When ZrWN2 [P-6] ((0001) biaxial strain, ε = -3%) is calculated with MACE-MPA-0 (machine-learned potential), the energy relative to the unstrained structure is 28.32 meV/atom and the half-trace of the in-plane stress tensor (compression negative) is -14.18 GPa.
We ran DFT-PBEsol on ordered Sc4Pt2CuZn0.5Cd0.5 [P2/m] and found that its calculated band-gap energy is 0.0 eV.
When AuAgCl6 [P312] is calculated with PET-MAD-S 1.6+D3(BJ) (machine-learned potential), the volume is 23 Å3/atom.
When wurtz-stannite AgCd2GaS4 (uniaxial [001] strain of -3.6%, laterally clamped) is calculated with DFT-PBEsol, the calculated band-gap energy is 1.2 eV. In experiments on unstrained AgCd2GaS4 (Pmn21), the band gap is 2.28 eV (single crystal, 297 K, optical absorption edge).
When YZrSbO6 [P-31c] is calculated with DFT-r2SCAN, the energy relative to the P312 ordering is -3.116 meV/atom.
When CaAg2S2 [I4_1/amd] (lattice fixed to that of SrAg2S2) is calculated with mBJ, the calculated Eg^dir is 2.597 eV.
We ran PET-OMat-S (machine-learned potential) on Zn2LaAuTe4 [P2/m] and found that its lowest zone-centre optic mode frequency (negative when imaginary) is -64.68 cm⁻¹.
When PrCuO3 [R-3c] (sheared by +3.38% between the [11-20] and [0001] axes) is calculated with DFT-HSE06 (remark: doubtful), the magnetization M is 0.4 μB/atom.
When Sr3Mn2O5 [Cmmm] is calculated with DFT-PBEsol, the enthalpy of formation is -2.3 eV/atom.
We ran PET-OMAD-S (machine-learned potential) on Au2AgSn4 [R-3m] (remark: without LO-TO splitting) and found that its top zone-centre optical mode is 167 cm⁻¹.
We ran rev-vdW-DF2 on Pb8SiC7 [P3m1] (at 2 GPa) and found that its density of states within about 0.4 eV of the Fermi energy is 0.351 states/eV per atom.
We ran MACE-MPA-0 (machine-learned potential) on Ti6In2O [P-3m1] (relaxed from P-3m1) and found that its enthalpy of formation is -0.8 eV/atom.
When C2H6Zn [P2_1/c] (under 8 GPa) is calculated with DFT (LDA) (remark: without LO-TO splitting), the top zone-centre optical mode is 3075 cm⁻¹.
When Y3InAlN5 [R3m] is calculated with PET-OMat-S (machine-learned potential), the enthalpy of formation is -1.2 eV/atom.
When KTlGe2H6 [Pm] is calculated with DFT-r2SCAN (remark: doubtful), the effective mass of electrons is 0.42 m₀.
We ran DFT-r2SCAN on Pb2CdSnSe2S2 [Pm] (+0.8% biaxial strain in the (100) plane) and found that its energy relative to the unstrained structure is 0.554 meV/atom and its half-trace of the in-plane stress tensor (compression negative) is 0.552 GPa.
When C15H7Cl2N4O2 [P21/c] (at 2 GPa) is calculated with rVV10, the volume is 10 Å3/atom. As measured, C15H7Cl2N4O2 (P21/c) at ambient pressure has a volume of 11.85 Å³/atom (293 K, diffraction).
When IrCu2Ni [I4/mmm] ((100) biaxial strain, ε = -2.4%) is calculated with DFT-PBEsol, the volume is 12 Å3/atom.
We ran vdW-DF-cx on Cu2InGa4 [C2/m] and found that its density of states within about 0.2 eV of the Fermi energy is 0.321 states/eV per atom.
We ran TPSS on Ba2ZnB2O6 [R-3m] and found that its effective mass of electrons is 0.46 m₀.
When fluorite-type platinum dialuminide (+1% uniaxial deformation along [111]) is calculated with WC, the density of states within about 0.2 eV of the Fermi energy is 0.393 states/eV per atom and the average vF is 9.975 10⁵ m/s.
When RbHSe [P21/m] is calculated with DFT-PBEsol, the compression modulus is 12 GPa.
We ran TM on ordered Sn0.25Ge0.75S0.25Se0.75 [I4mm] and found that its calculated band-gap energy is 0.3 eV.
When Cs2TeO2F4 [I4/mmm] is calculated with HLE16 (remark: doubtful), the mh* (harmonic average over directions) is 6.975 m₀.